Computed values

With DFT (PBEsol), we obtain for wurtzite boron phosphide (+1% biaxial strain in the (0001) plane) a volume of 11.8 Å³ per atom. As measured, unstrained BP (F-43m) has a volume of 11.68 Å³/atom (diffraction).
With DFT (PBEsol), we obtain for NaTiS<sub>2</sub> (sodium titanium disulfide) [R-3m] a volume of 17.5 Å³ per atom. In the lab, NaTiS2 (R-3m) shows a volume of 17.87 Å³/atom (diffraction).
Calculations on RhPtNiAl3 [P4mm] with DFT (PBEsol) yield a volume of 13.1 Å³ per atom.
Calculations on gallium-I with optB88-vdW yield a volume of 20.3 Å³ per atom. Experiment gives Ga (Cmce) a volume of 19.47 Å³/atom (diffraction).
With PET-OMAD-S (machine-learned potential), we obtain for AgPb [P4/mmm] a volume of 22.7 Å³ per atom.
Calculations on AgPt [P-3m1] with DFT (PBEsol) yield a volume of 15.6 Å³ per atom.
With DFT (PBEsol), we obtain for ZnO (zinc oxide) (at 7.5 GPa) a volume of 11.3 Å³ per atom. Measurements on ZnO (P63mc) at ambient pressure find a volume of 11.90 Å³/atom (293 K, diffraction).
Calculations on AgScS2 [R-3m] with MACE-MPA-0 (machine-learned potential) yield a volume of 19.7 Å³ per atom.
Calculations on B2 RuZr [Pm-3m] (at 6 GPa) with DFT (PBE) yield a volume of 16.9 Å³ per atom. Measurements on RuZr (Pm-3m) at ambient pressure find a volume of 17.21 Å³/atom (diffraction).
With DFT (PBEsol), we obtain for hexagonal zinc telluride [P6<sub>3</sub>mc] (+2.4% uniaxial strain along [0001]) a volume of 28.1 Å³ per atom. Measurements on unstrained ZnTe (P63mc) find a volume of 27.59 Å³/atom (diffraction).
Calculations on AlRh [P3m1] with DFT (PBEsol) yield a volume of 14.2 Å³ per atom.
With AM05, we obtain for rutile tin dioxide [P4<sub>2</sub>/mnm] (-0.75% biaxial strain in the (001) plane) a volume of 12.5 Å³ per atom. In experiments on unstrained SnO2 (P42/mnm), the volume is 11.92 Å³/atom (diffraction).